Within GGA-PBEsol, BaPbGe2O6 (P4/mmm) is found to have a computed Eg of 0.00 eV.
ordered W0.5Mo0.5Se2 (Pmmn) was studied in rev-vdW-DF2, where its computed Eg equals 0.86 eV. Experiment gives W0.5Mo0.5Se2 (monolayer, P63/mmc) an optical gap of 1.63 eV (monolayer, 12 K, photoluminescence).
the Al5InAs6 (010) surface (Cm) (18.3 Å slab) was studied in GGA-PBE, where its computed Eg equals 0.92 eV.
the AgBiS2 (11-20) surface (R-3m) (8.0 Å slab) was studied in HSE06@PBE, where its computed Eg equals 1.46 eV. In the lab, bulk AgBiS2 (alloy, Fm-3m) shows a band gap of 0.98 eV (295 K, UV-Vis-NIR absorption).
monoclinic KO3Cl was studied in PBEsol+D3(BJ), where its computed Eg equals 4.99 eV. As measured, KO3Cl (P21/m) has a band gap of 8.0 eV (reflection and photoemission yield spectra).
Ag3Sb (Pmmn) was studied in PBEsol+D3, where its computed Eg equals 0.00 eV. As measured, Ag3Sb (phase not stated) has a band gap of 0 eV (metallic, no gap).
AgGaBr4 (Cmcm) was studied in PBE0, where its computed Eg equals 4.63 eV.
Cs4Si2AsP3 (Cm) was studied in HSE06@PBE, where its computed Eg equals 1.98 eV.
ordered LuGa0.5Al0.5O3 (R3) was studied in GGA-PBEsol (remark: doubtful), where its computed Eg equals 3.39 eV.
Within DFT-LDA, rh-In2O3 is found to have a computed Eg of 0.83 eV. As measured, it has an optical gap of 3.7 eV (corundum (α)).
Within GGA-PBE, the LuInO3 (100) surface (C2/m) (5.8 Å slab) is found to have a computed Eg of 2.23 eV.
Within PBE+D4, the NaCl-type BaSe (110) surface (18.9 Å slab) is found to have a computed Eg of 1.67 eV. Experimentally, bulk BaSe (NaCl structure, Fm-3m) has a band gap of 3.42 eV (2 K, indirect, X-Gamma).
the ordered AlP0.25As0.5Sb0.25 (11-20) surface (R3m) (10.2 Å slab) was studied in HSEsol, where its computed Eg equals 1.07 eV.
ordered Mg0.25Zn0.75S0.5Se0.5 (P3m1) was studied in HSE06 hybrid DFT, where its computed Eg equals 2.55 eV.
Within HSE06@PBE, the Ga3P2As (010) surface (Imm2) (11.8 Å slab) is found to have a computed Eg of 1.66 eV.
Within HSE06@PBE, ordered W0.5Mo0.5S2 (Pm) is found to have a computed Eg of 1.33 eV. In the lab, W0.5Mo0.5S2 (alloy, P63/mmc) shows a band gap of 1.4 eV (photoluminescence at ambient conditions).
Within GGA-PBE, the ordered PbS0.5Se0.5 (110) surface (P4/mmm) (9.0 Å slab) is found to have a computed Eg of 0.69 eV. Measurements on bulk PbS0.5Se0.5 (alloy, Fm-3m) find a band gap of 0.33 eV (300 K).
Within HSEsol, an ultrathin sheet of Hf6Te5SeS6 is found to have a computed Eg of 0.87 eV.
Sb2Se2Te (R-3m) was studied in HSE03, where its computed Eg equals 0.31 eV.
Within r2SCAN meta-GGA, the TiTaNbC3 (11-20) surface (P3m1) (7.7 Å slab) is found to have a computed Eg of 0.00 eV.
the ordered Cd0.25Zn0.75O (010) surface (Cm) (5.0 Å slab) was studied in GGA-PBE, where its computed Eg equals 1.33 eV. In experiments on Cd0.25Zn0.75O (alloy, P63mc), the band gap is 2.46 eV (film, near-band-edge luminescence).
Within DFT-LDA, a (111) film of PtIn2 (about 15 Å thick, with Sn for the outermost In) is found to have a computed Eg of 0.00 eV.
Mg4Sb2O (I4/mmm) was studied in r2SCAN meta-GGA, where its computed Eg equals 0.58 eV.
Within RPBE, the (010) surface of Mg3ZnO4 (C2/m) (7.5 Å film) is found to have a computed Eg of 1.39 eV.
Within GGA-PBE, the rock-salt ScBi (001) surface (15.0 Å slab) is found to have a computed Eg of 0.00 eV.
Within GGA-PBE, the (100) surface of CdZn2O3 (C2) (5.1 Å film) is found to have a computed Eg of 1.04 eV.
Within HSE06 hybrid DFT, TiSi2O6 (C2) is found to have a computed Eg of 6.07 eV.
Within GGA-PBE, the gamma-TeO2 (010) surface (P212121) (7.7 Å slab) is found to have a computed Eg of 3.02 eV. When bulk TeO2 (α, P41212) is measured, the optical gap is 3.75 eV.
An ultrathin sheet of GaTe (R3m) (number of layers: 4) was studied in HSE06@PBE, where its computed Eg equals 0.87 eV. Experimentally, GaTe (C2/m) has a band gap of 1.67 eV (nanostructure, 4 layers, room-temperature photoluminescence peak).
Within GGA-PBE, ScInGaAlO6 (Cm) is found to have a computed Eg of 2.67 eV.
the tetragonal ZrO2 (100) surface (3.6 Å slab) was studied in HSE06@PBE, where its computed Eg equals 5.42 eV. Measurements on bulk ZrO2 (tetragonal, P42/nmc) find a band gap of 5.8 eV.
The (110) surface of B2 NiAl (Pm-3m) (10.1 Å film) was studied in PW91, where its computed Eg equals 0.00 eV. Measurements on bulk NiAl (CsCl structure, Pm-3m) find a band gap of 0 eV (metallic, no gap).